DFT results

When orthorhombic lithium lead indium oxide (LiPbInO4) (Imma, No. 74) is calculated with HSE06 hybrid DFT, the calculated minimum direct band gap is 2.63 eV. We ran r2SCAN+rVV10 on tetragonal Ba2 S2 Se2 Zr1 (I4/mmm, No. 139) and found that its volumetric mass density is 4.82 g/cm3, its formation energy ΔEcp relative to the most competing phases is -25 meV/atom and its cohesive energy (E_coh) is 5.36 eV per atom. We ran r2SCAN+rVV10 on Tl2HfSe3 (P21/m) and found that its atomic volume is 28 Å³ per atom. In the lab, Tl2HfSe3 (P21/m) shows a volume of 27.78 Å³/atom (296 K, diffraction). We ran RPBE on the (010) surface plane of orthorhombic Ba3Cd2Sn3 intermetallic (Cmcm, No. 63) and found that its ΔE_H (RPBE) is 0.13 eV. When monoclinic Br2 Te2 Zr1 (C2/m, No. 12) is calculated with HSE06+D3, the calculated energy gap is 0.4 eV. We ran r2SCAN+rVV10 on Ba6AgIn3 (Amm2) and found that its atomic volume is 42 Å³ per atom. We ran r2SCAN+rVV10 on orthorhombic Ba1 O1 Te1 Zn1 (Cmcm, No. 63) and found that its heat of formation is -1.8 eV per atom. We ran r2SCAN meta-GGA on trigonal hafnium molybdenum carbide (Hf2MoC3) (P-3m1, No. 164) and found that its volumetric mass density is 11.60 g/cm3, its formation energy ΔEcp relative to the most competing phases is 79 meV/atom, its cohesive energy (E_coh) is 7.58 eV per atom and its DOS(EF) is 0.21 per eV per atom. We ran r2SCAN meta-GGA on orthorhombic Ca2Pd2Bi intermetallic (Fdd2, No. 43) (elements: metals) and found that its lowest E_f (antisite pair) is 0.37 eV. We ran r2SCAN meta-GGA on monoclinic B5 H2 K3 O13 P1 (P2/c, No. 13) and found that its rigidity modulus is 16 GPa and its Young's modulus is 43 GPa. When perovskite BaSnO3 is calculated with HSE06 hybrid DFT, the atomic volume is 14 Å³ per atom. In experiments on BaSnO3 (Pm-3m), the volume is 13.87 Å³/atom (diffraction). When the orthorhombic O4 Sr1 Te1(110) surface (Pbcn, No. 60) is calculated with r2SCAN meta-GGA (remark: perhaps lowered by a distortion), the surface formation energy is 0.7 J/m2. When HfCu5Al7 (Imm2) is calculated with r2SCAN meta-GGA, the volumetric mass density is 6.23 g/cm3, the formation energy ΔEcp relative to the most competing phases is 9 meV/atom, the cohesive energy (E_coh) is 4.23 eV per atom and the DOS(EF) is 0.22 per eV per atom. When the zinc-blende AlSb(110) surface is calculated with the study of adsorption in HSE06 (starting from r2SCAN's structures), the DFT-HSE06 adsorption energy of atomic hydrogen is 0.52 eV. When forsterite (Mg2SiO4) (nonmagnetic calculation) is calculated with r2SCAN+rVV10, the atomic volume is 10 Å³ per atom. As measured, Mg2SiO4 (Pnma) has a volume of 10.34 Å³/atom (diffraction). When the (111) surface plane of cubic TaOs3 intermetallic (Pm-3m, No. 221) is calculated with r2SCAN meta-GGA, the surface formation energy is 2.7 J/m2. When monoclinic rubidium zinc bromide (RbZnBr3) (C2/c, No. 15) is calculated with r2SCAN+rVV10, the volumetric mass density is 4.04 g/cm3, the formation energy ΔEcp relative to the most competing phases is 51 meV/atom and the cohesive energy (E_coh) is 2.78 eV per atom. When cubic scandium nitride (Sc2N) (Fd-3m, No. 227) is calculated with r2SCAN meta-GGA, the heat of formation is -1.4 eV per atom. We ran the study of doping limits (r2SCAN+rVV10, against HSE06's band edges) on orthorhombic cesium silver zirconium telluride (Cs2Ag2ZrTe4) (C222, No. 21) and found that its EC − EF at the n-type doping limit is 0.31 eV, its lowest Fermi level attainable by p-type doping, referenced to the VBM is 0.30 eV and its larger of the doping-limit offsets EC − E_lim(n) and E_lim(p) − EV is 0.31 eV. When the hydrogen interstitial (H_i) in orthorhombic palladium aluminum silicide (Pd5Al2Si) (Pbam, No. 55) is calculated with r2SCAN meta-GGA, the Eb of one added H atom is -0.85 eV, the ΔV_rel(H_i) is 6.4 Å3 and the change in total magnetic moment of the cell on adding one H atom is 0.00 μ_B. We ran r2SCAN meta-GGA on triclinic Au1 C16 O48 Ti7 (P-1, No. 2) and found that its compression modulus is 32 GPa. We ran r2SCAN meta-GGA on the cubic BaFeO3(211) surface (remark: on (211), N next to Fe, H to Ba, Fe and O) and found that its r2SCAN E_act for NH3_ads dissociation is 0.79 eV, its NH3 dissociation barrier starting from the gas-phase molecule at the r2SCAN level is 0.09 eV and its ETS for NH3 dissociation in r2SCAN is 0.094 eV. When monoclinic lithium lead chloride (Li2Pb5Cl12) (C2/m, No. 12) is calculated with HSE06 hybrid DFT, the calculated minimum direct band gap is 4.08 eV and the calculated E_gap with SO coupling is 3.10 eV. When orthorhombic Ag1 B1 O4 Zn2 (Pmn21, No. 31) is calculated with HSE06 with spin-orbit coupling, the calculated energy gap is 2.5 eV. We ran HSE06 hybrid DFT on rhombohedral magnesium hafnium oxide (MgHfO3) (R-3, No. 148) and found that its calculated minimum direct band gap is 6.78 eV. We ran r2SCAN meta-GGA on orthorhombic scandium nickel germanide (Sc2Ni3Ge5) (Cmc21, No. 36) and found that its volumetric mass density is 6.91 g/cm3, its formation energy ΔEcp relative to the most competing phases is 55 meV/atom, its cohesive energy (E_coh) is 4.66 eV per atom and its DOS(EF) is 0.34 per eV per atom. We ran r2SCANh on a neutral tellurium monovacancy (V_Te) in orthorhombic bismuth indium telluride (BiInTe) (Pnma, No. 62) and found that its net magnetic moment of the vacancy supercell relative to the pristine supercell is 0.00 μ_B. We ran r2SCAN meta-GGA on rhombohedral strontium manganese oxide (Sr2Mn3O8) (R-3m, No. 166) (remark: with most of the surface rearranged) and found that its particle elongation (Gibbs–Wulff construction) is 1.16, its flatness of the Wulff construction is 1, its fraction of the Wulff shape covered by the predominant {hkl} family is 51 %, its average surface energy γ_avg of the Wulff particle is 0.884 J/m2, its ΔEf (5 nm particle) is -2.306 eV per atom and its sphericity of the equilibrium crystal shape is 0.92. When Na2MgBr4 (I4/mmm) is calculated with r2SCAN+rVV10, the atomic volume is 29 Å³ per atom. We ran r2SCAN+rVV10 on ullmannite-type IrSbSe and found that its atomic volume is 20 Å³ per atom. We ran r2SCAN meta-GGA on tetragonal O1 Te1 Zr1 (P4/nmm, No. 129) and found that its volumetric mass density is 6.28 g/cm3, its formation energy ΔEcp relative to the most competing phases is 35 meV/atom and its cohesive energy (E_coh) is 5.97 eV per atom. We ran r2SCAN meta-GGA on the (011) surface plane of orthorhombic titanium vanadium oxide (TiVO4) (C2221, No. 20) and found that its surface formation energy is 0.9 J/m2.